Calculated properties

TaIrCoNi (I-4m2) by MACE-MPA-0 (machine-learned potential) -> atomic volume 13.4 Å³/atom
Sb1 Sc2 Te1 (R3m, #160) by PET-OMat-S (machine-learned potential) -> atomic volume 25.9 Å³/atom
Ag1 Au2 Cu2 (C2/c, #15), (001) biaxial strain, ε = -0.75% by HSE06 -> atomic volume 15.4 Å³/atom
Br6 Mn1 Pt1 (R-3, #148) by PBEsol -> atomic volume 25.0 Å³/atom
Hg2 Mg1 S1 Te3 Zn1 (Cm, #8) by HSE06 -> atomic volume 30.5 Å³/atom
BaPtP2 (P2/m) by r²SCAN -> atomic volume 23.4 Å³/atom
Bi2 Na1 Rb1 Zn2 (P-3m1, #164) by r²SCAN -> atomic volume 31.0 Å³/atom
Sc2Ni2Ge (Immm), +2% biaxial strain in the (010) plane by PBEsol -> atomic volume 15.7 Å³/atom
F1 Na3 Te1 (Pm-3m, #221), pressure: 4 GPa by PBEsol -> atomic volume 18.4 Å³/atom
As2 S5 (Fdd2, #43) by SCAN+rVV10 -> atomic volume 27.5 Å³/atom
Hf5 In2 Ti1 (C222, #21) by HSE06 -> atomic volume 21.4 Å³/atom
inverse perovskite Sc3InN, uniaxial strain ε = -3.6% along [110] by optB88-vdW -> atomic volume 17.3 Å³/atom [measured: unstrained Sc3InN (Pm-3m): volume 17.60 Å³/atom (diffraction)]
V2 Zn1 Zr3 (P4/mmm, #123) by PBEsol (remark: not the ground state; doubtful) -> atomic volume 17.7 Å³/atom
Ag1 Cu2 Ir3 Sc6 (Immm, #71) by PET-OMat-S (machine-learned potential) -> atomic volume 17.4 Å³/atom
Mg1 Sn2 (C2/c, #15) by r²SCAN -> atomic volume 24.9 Å³/atom
Ir1 Ru1 W2 (P4/mmm, #123) by BEEF-vdW -> atomic volume 15.2 Å³/atom
Cd2 S2 Te1 Zn1 (Cm, #8) by r²SCAN -> atomic volume 26.1 Å³/atom
Al2 S2 Se1 (I41md, #109) by revM06 -> atomic volume 23.9 Å³/atom
Li3Ag2AuAt6 (P31m) by PET-MAD-S 1.6 (machine-learned potential) -> atomic volume 37.5 Å³/atom
C2 Sn1 V3 (P63/mmc, #194) by optB86b-vdW -> atomic volume 11.8 Å³/atom
Mg1 Te3 Zn2 (P31m, #157) by r²SCAN -> atomic volume 30.3 Å³/atom
Ba1 Ca1 Mg1 Te3 (Cmcm, #63), (100) biaxial strain, ε = -1.5% by r²SCAN -> atomic volume 34.3 Å³/atom
Hf1 O3 Pb1 (R3m, #160) by MS-B86bl -> atomic volume 14.5 Å³/atom [measured: Hf1 O3 Pb1 (Pbam): volume 14.12 Å³/atom (diffraction)]
Si3 Sn2 (C2/m, #12) by PET-OMat-S (machine-learned potential) -> atomic volume 25.8 Å³/atom
Sb2 Zn1 (Pna21, #33) by PET-OMat-S (machine-learned potential) -> atomic volume 32.5 Å³/atom
Pb1 Ti2 (Cmcm, #63) by r²SCAN -> atomic volume 19.1 Å³/atom
Mo1 Ru1 (Pmma, #51) by r²SCAN -> atomic volume 14.6 Å³/atom
Mn1 P1 (Cmcm, #63) by SCAN+rVV10 -> atomic volume 11.2 Å³/atom [measured: Mn1 P1 (Pnma): volume 12.34 Å³/atom (diffraction)]
Ga2 S1 Se1 Te2 Zn1 (P1, #1), (100) biaxial strain, ε = -1.6% by PBEsol -> atomic volume 25.4 Å³/atom
Tb2B (R-3m) by PBEsol -> atomic volume 23.3 Å³/atom
thortveitite-type Sc2Si2O7, (100) biaxial strain, ε = +3% by r²SCAN+D3(BJ)-ATM -> atomic volume 11.8 Å³/atom [measured: unstrained Sc2Si2O7 (C2/m): volume 11.47 Å³/atom (diffraction)]
TiZr2MoN4 (P3m1) by HSEsol (remark: doubtful) -> atomic volume 10.8 Å³/atom